We ran DFT (r2SCAN) on an In atom (bonded to 6 O at 2.06 to 2.60 Å) in amorphous InGaO_x (In/Ga = 3/1) (undefected host, quenched structure no. 4) (remark: such values missed their lab check, which had only other elements; a learned potential made the glass) and found that its ¹¹⁵In NMR quadrupolar coupling parameter C_Q is 238 MHz and its quadrupolar asymmetry parameter η_Q is 0.85.

When cubic Ru [Fm-3m] (under uniaxial tension along [100], all other stress components relaxed) is calculated with RPBE, the true stress in tension at 1% strain is 3.03 GPa, the true stress in tension at 2.5% strain is 7.42 GPa and the true stress in tension at 5% strain is 14.9 GPa.

When tetragonal Zr2Si [I4/mcm] (structure optimized with r2SCAN) is calculated with r2SCAN + Boltzmann transport with a constant mean free path (remark: this method missed its lab check; the bands' parts of the mean Hall coefficient nearly cancel, so unequal scattering could change even its sign; so anisotropic that a polycrystal's value can lie far from the mean), the n_H(295 K) from the magnitude of the mean Hall coefficient is 2.18 ×10²² cm⁻³ and the μ_Hall/ℓ (T = 295 K, MFP ℓ in nm) is 1.49 cm² V⁻¹ s⁻¹.

We ran r2SCAN molecular dynamics on the O recoil in cubic MgO [Fm-3m] (primary knock-on atom with 6 bonds to magnesium, 0 K simulation cell of 184 atoms, launched roughly 3° off [110] and 44° from head-on toward a bonded neighbor, launch line passing 0.2 Å from the oxygen atom 3.0 Å ahead) and found that its peak displacement of the struck atom (11.9 eV recoil) is 1.35 Å, its peak displacement of the struck atom (17.2 eV recoil) is 1.88 Å, its peak displacement of the struck atom (18.8 eV recoil) is 2.23 Å and its peak displacement of the struck atom (20.6 eV recoil) is 2.98 Å.

We ran PBEsol ΔSCF on r2SCAN+rVV10 geometries on a surface Mo atom (bonded to 2 O and 10 Mo, and to Cl of the adsorbate; 1.1 Å below the adsorbate-free surface's top heavy atom; one of 2 alike) beside reacted Si2Cl6 (split into Cl4Si2 (on O) and 2 × Cl (on Mo)) on Mo(110), with half a layer of O in threefold hollows (2×1) (coverage 0.89 per nm²) (remark: its lab check passed, but had no case like this; other products may be lower) and found that its BE(Mo 3d5/2) relative to the Fermi edge with single-line experimental calibration is 228.27 eV and its Mo 3d5/2 CLS relative to the substrate component is 0.37 eV.

When the gas-phase reaction Ta((CH3)3CN)(N(CH3)2)3 + CH3OH → Ta((CH3)3CNH)(N(CH3)2)3(CH3O) is calculated with r2SCAN-D4//ωB97X-D3(BJ) (remark: not checked against measurements), the ΔH_rxn at 298 K is -113.6 kJ/mol.

We ran B2GP-PLYP-D3(BJ)//ωB97X-D3(BJ) on the gas-phase dissociative ionization e⁻ + NiF(dmap) → NiF⁺ + dmap + 2 e⁻ (dmap: 1-dimethylamino-2-propoxo) (remark: not checked against measurements) and found that its E_th (thermochemical, 0 K) is 14.00 eV.

We ran DFT (r2SCAN) on an O atom (neighbours Ga at 1.89 Å (which has 5 O), Ga at 1.89 Å (3 O), Ga at 1.92 Å (6 O); 2.79 Å from the defect) at interstitial H (charge -1; as H on metal; nearest metals Ga at 1.6 Å, Ga at 2.4 Å, Ga at 2.6 Å, Ga at 2.9 Å and Ga at 2.9 Å) in a-Ga2O3 (remark: not checked against measurements; a learned potential made the glass; the structure isn't a minimum in HSE06; usually not the lowest form at this charge; without the cell's charged background, about 0.2 eV higher per unit of positive charge; with the core hole its sign may differ) and found that its O 1s BE shift (initial state only) vs. mean O BE of the defect-free film is -0.42 eV and its initial-state O 1s core-level shift (CLS) from the same atom's binding energy in the pristine structure is -0.28 eV.

We ran LAK on r2SCAN geometries on B-doped Ge (Fd-3m, 3.4×10²⁰ cm⁻³, 0.781 at.% substitutional B) (periodic arrangement of neutral dopant atoms, undoped bulk r2SCAN cell dimensions, without spin-orbit coupling, E_CBM evaluated at L) (remark: not checked against measurements) and found that its ε_v − ε_F for the undoped host with a jellium background at matched hole concentration is 0.208 eV.

We ran B3LYP-D4/C-PCM on the first transition state in the aqueous cleavage of the Si-N bond of Si(NH2)2-NH in the ring Si(NH2)2NH(SiH2NH) (a cluster model of silicon nitride) by F⁻ (3 further explicit waters, etchant at 1 mol/L, associative path; at this point: Si-F forms) and found that its internuclear distance of the scissile Si–N bond to the leaving group is 1.764 Å, its modulus of the imaginary frequency ω_i is 108 1/cm, its length of the forming Si–F bond is 2.486 Å and its angle of the bond being formed to the leaving-group bond is 167 degrees.

When wurtzite Ga0.75Sc0.25N doped with 4.17% Lu on the cation sites (stress-free, one Ga34Sc12Lu2N48 SQS, most favourable unconstrained ferroelectric reversal path identified in a cell of 48 f.u.) is calculated with DFT (r2SCAN) (remark: not checked against measurements), the ferroelectric switching barrier is 83.8 meV per formula unit.

When gallium-doped TiO2 anatase with interstitial lithium (1 Ga in place of Ti and 1 Li_int in 16 formula units) (most stable of the configurations tested, unstressed, C2 space group, axes in the ideal anatase setting with a ≤ b) is calculated with DFT (LDA) (remark: not checked against measurements), the a-axis lattice constant is 3.755 Å, the length of lattice vector b is 3.755 Å, the c-axis lattice constant is 9.448 Å and the formula unit volume V_fu is 33.30 Å3.

We ran DFT (LDA) on a 5-layer stack of WSe2 in AbA BcB CaC AcA CaC stacking (sites labeled bottom to top, uppercase for anions and lowercase for cations) (remark: not checked against measurements) and found that its cell parameter a (kept at the isolated-layer value) is 3.252 Å, its Δφ (electrostatic potential in vacuum, above minus below) is -131.8 mV and its vertical 2D polarization (up is positive) is -1.167 pC/m.

When Cl_i diffusion in cubic PtAl2 [Fm-3m] (exposed to HCl and H2 at 1 bar each, extrapolated from infinite dilution, ignoring compound formation) is calculated with RPBE + harmonic transition-state theory on rescaled r2SCAN geometries and vibrations (remark: not checked against measurements; a lower, broken-up form of the interstitial isn't counted; an unconverged hop may be higher; the barrier differs much at the rougher settings that chose the path), the log10 permeability in atoms/(m·s) at 100 °C is -31.9, the log10 permeability in atoms/(m·s) at 400 °C is -9.7 and the log10 permeability in atoms/(m·s) at 800 °C is 0.7.

We ran optB88-vdW//rev-vdW-DF2 on monoclinic CuF2 [P21/c] (remark: open d shells are described poorly without a U; only collinear orders in a small cell were searched) and found that its net magnetic moment per f.u. is 0.00 μB and its largest site-resolved magnetic moment is 0.62 μB. Experimentally, it has an ordered moment of 0.75 μB (monoclinic distorted rutile, for Cu, neutron powder diffraction).

We ran rev-vdW-DF2 on the dissociation of adsorbed C2H6 into adsorbed C2H5 and H on Pt(111) and found that its transition-state C–H bond length for the bond being broken is 1.49 Å, its abs(ν_imag) at the TS, rigid slab is 916 1/cm, its Bader charge on the adsorbate in the transition state (net) is 0.19 e and its E_ZPE(TS) − E_ZPE(IS) is -0.12 eV.

When one NO molecule in Si4O5N2 (amorphous) (at one cell's bottleneck, in a ring of 7 Si, 3 N and 4 O atoms, centred 2.13 Å from the nearest atom of the undisturbed glass, closest contact N to O 2.39 Å, at the transition state) is calculated with r2SCAN+rVV10 (remark: a learned potential made the glass; the search can miss sites where the gas takes an electron or reacts), the rigid-host harmonic ω_max of the guest is 1880 1/cm, the harmonic wavenumber ν̃ of the 2nd highest guest mode in a rigid glass matrix is 390 1/cm, the 3rd highest harmonic frequency of the guest (host atoms fixed) is 350 1/cm, the harmonic vibrational frequency of the guest's 4th highest mode with the glass atoms frozen is 180 1/cm and the harmonic vibrational frequency of the guest's 5th highest mode with the glass atoms frozen is 120 1/cm.

We ran rev-vdW-DF2//r2SCAN+rVV10 on the reaction Hf(acac)3* + F* + Hacac(g) → Hf(acac)4* + HF(g) at a top Hf atom (originally bonded to 6 F) on HfF4(100) (1.52 nm² surface cell) (remark: not checked against measurements; a state may be metastable; crowded by its periodic images) and found that its ΔE_uptake of the ligand is 0.78 eV.

When the recoil ejection of Si from the surface of clean (100) surface of Si0.5Ge0.5 with a p(2×2) arrangement of buckled dimers (kick 25° from the outward normal at a random open azimuth to the Si atom, which has 3 Si-Ge bonds to the surface and lies 0.88 Å below the highest atom, 1.22 nm² cell at 0 K, one trajectory after a recoil of 6.818 eV) is calculated with r2SCAN molecular dynamics, the potential energy gained by the system at time 93.01 fs is 5.59 eV and the potential energy gained by the system at time 118.68 fs is 5.63 eV.

We ran r2SCAN+rVV10//rev-vdW-DF2 on adsorbed CH3C on the (111) surface of nickel (surface cell area 0.85 nm²) (remark: not checked against measurements) and found that its mean reaction energy per adsorbate for forming the adlayer from CH4(g) and H2(g), at 10.6 nm⁻² is 2.04 eV.

We ran ωB97M-V/SMD//B3LYP-D4 on the first transition state in the aqueous cleavage of the Si-H bond of Si(AsH2)(SiH3)(OH)-H (a cluster model of silicon with arsenic) by HF2⁻ (3 further explicit waters, etchant at 1 mol/L, associative path; at this point: Si-F forms) and found that its bond order (Wiberg) of the Si–H linkage to the departing fragment is 0.88, its IAO partial charge of the central Si is 0.88 e, its intrinsic atomic orbital (IAO) charge of the departing hydrogen is -0.18 e and its Wiberg bond index of the forming Si–F bond is 0.21.

We ran HSE06 ΔSCF on r2SCAN geometries on an O atom (neighbours Ga at 1.82 Å (which has 4 O), In at 2.19 Å (5 O), In at 2.22 Å (5 O)) in amorphous InGaZnO4 with a low mass density of 4.75 g cm⁻³ (undefected host, quenched structure no. 4) (remark: not checked against measurements; a learned potential made the glass) and found that its O 1s XPS binding energy shift vs. the mean over O atoms in the defect-free film is -0.58 eV.

When the gas-phase dissociation HOF → OF + H is calculated with r2SCAN-D4//ωB97X-D3(BJ) (remark: not checked against measurements), the dissociation energy at 0 K is 3.98 eV.

We ran r2SCAN+rVV10 on the band of the Mo-O stretch of O bonded to Mo and Si (mixed with the Si-O stretch of O bonded to Mo and Si; one mode per cell) at the reacting site after the step O-MoCl4* + NH3 → O-MoCl3(NH2)* + HCl (earlier: MoCl5 binds at O-H and loses Cl as HCl) on α-cristobalite SiO2(101) with 4.9 single silanols per nm² (1.6 nm² cell) (remark: not checked against measurements; the product may have lower forms) and found that its per-cell infrared absorption intensity for light polarized normal to the surface is 360 km/mol.

When solid In(OtBu)3(C2H7N) (C2H7N has SMILES CNC) (molecular crystal, SG P21/c, 4 f.u./primitive cell, hypothetical packing from the Ga analog, disordered structure modeled as ordered) is calculated with PBE0-D4//rev-vdW-DF2 (remark: the same calculation in rev-vdW-DF2 missed its lab check on differences between like compounds; the real compound may be bridged, and far less volatile), the magnitude of the static lattice energy (vibrations neglected) is 113.7 kJ/mol, the heat of sublimation at 298 K (approximated as static energy − 2RT) is 108.7 kJ/mol and the D4 dispersion contribution to the static sublimation energy is 105.8 kJ/mol.

We ran r2SCAN ΔSCF on HSE06 geometries on a Si atom (bonded to 1 O at 1.66 Å and 3 Si at 2.35 to 2.38 Å; 0.9 Å into the Si from the interface) in a stack of model structure 2 for the SiO2-on-Si(111) system (remark: atoms' shifts narrowly missed their lab check; one small model of the interface; the frozen core made Si's shifts 12% too large in test molecules) and found that its Si 2p core-level shift with respect to the mean binding energy in the silicon interior is 0.95 eV.

We ran ωB97M-V//r2SCAN+rVV10 on the ligand transfer F* + GaCl3 → Cl* + GaFCl2, which hands Cl to a top Zn atom (originally bonded to 4 F and 1 O) on fluorinated wz-ZnO(10-10), 11.9 F nm⁻² (1.34 nm² surface cell) (remark: r2SCAN+rVV10 missed its lab check on barriers; a higher saddle may lie on the way; a lower path may exist; a surface atom is also pulled from its site; the barrier may be largely the molecule's release from another site; the surface is metastable, as it has a lower form) and found that its E_a from the adsorbed state is 0.80 eV, its E_TS relative to the separated reactants is -0.44 eV and its E_a,rev (from the adsorbed products) is 0.93 eV.

When an unsupported Ø 0.44 nm nanowire with [111] axial orientation, made of cubic RuAl [Pm-3m] (6-atom Al3Ru3 repeat unit) is calculated with DFT (r2SCAN) (remark: magnetic here, unlike the bulk, perhaps spuriously), the largest local magnetic moment on any atom is 0.92 μB, the lowest site magnetic moment (largest moment taken as positive) is -0.04 μB and the sum of local magnetic moments per 6-atom cell is 2.64 μB.

We ran r2SCAN+rVV10 on GaN with dual cation substitution by Zn (12.5%) and Ti (12.5%) in the layered-hexagonal (h-BN-type) phase, layers held planar (zero stress, one Ga36Zn6Ti6N48 special quasirandom structure (SQS)) (remark: not checked against measurements) and found that its E − E_wz is 330.5 meV per formula unit.

We ran ωB97M-V//ωB97X-D3(BJ) on gas-phase silyl group transfer between MoO2Cl2 and SiH2Cl2 producing MoO2(SiHCl2)Cl and HCl (remark: not checked against measurements) and found that its ΔH‡ (298 K, singlet path, vs. separated reactants) is 170.2 kJ/mol.

We ran r2SCAN+rVV10//rev-vdW-DF2 on an adlayer of CH3 on Si/Ti-terminated Ti5Si3(0001) (1.44 nm² cell) (remark: not checked against measurements; the surface itself rearranges; at best metastable in rev-vdW-DF2; run without spin, with rev-vdW-DF2's change with spin added) and found that its average chemisorption or physisorption energy per adsorbate at 11.1 per nm², negative if bound is -1.50 eV.

When chromium substituting for aluminum in sapphire (Al2O3) (spin magnetic moments of 2 and 3 μB in charge states +1 and 0, respectively) is calculated with DFT (r2SCAN) (remark: such barriers missed their lab check, and real ones can be far lower), the activation barrier for capture of a hole at charge 0, Marcus model is 0.00 eV.